Task: estimate the PBEsol result for hexagonal SmCo2Al3 in P6/mmm (+1.5% biaxial strain in (0001), no Poisson relaxation) (remark: doubtful: the cells may be in different spin or electronic states, so their differences needn't come from the stated change).
Answer: net magnetization 1.0 μB/atom

Q: What does MACE-MPA-0 (machine-learned potential) give for orthorhombic NbWMo3 in Fmm2 (+2% isotropic strain within the (001) plane)?
A: The cell volume per atom is 17 A^3/atom.

Q: What does PBEsol give for orthorhombic InGaAlN3 in Imm2?
A: The cell volume per atom is 12 A^3/atom.

When BaS (Fm-3m) is measured, the volume is 32.58 Å³/atom (diffraction).
Q: What does r2SCAN give for rock salt BaS in Fm-3m?
A: The cell volume per atom is 33 A^3/atom.

Q: What does PBE give for hexagonal Ca5Ni9P7 in P-6?
A: The net magnetization is 0.0 μB/atom.

Task: estimate the PET-OMat-S (machine-learned potential) result for cubic WCo2 in Fd-3m.
Answer: G_H 119.7 GPa, Young's modulus E in the Hill approximation 306.5 GPa, c11 380.0 GPa, c12 158.4 GPa, c44 126.0 GPa and isotropic Poisson ratio (VRH) 0.280

Q: What does PBE+U give for monoclinic Cs2TlCoF6 in C2/m?
A: The cell length a is 9.243 Å, the lattice parameter b is 9.348 Å, the cell parameter along the c axis is 6.562 Å and the lattice angle β of the conventional cell is 134.6 degrees.

Task: estimate the BLYP result for trigonal ZrTi2Mo3N6 in P3m1 (remark: doubtful: it includes the strain energy of another functional's geometry).
Answer: heat of formation -0.8 eV atom⁻¹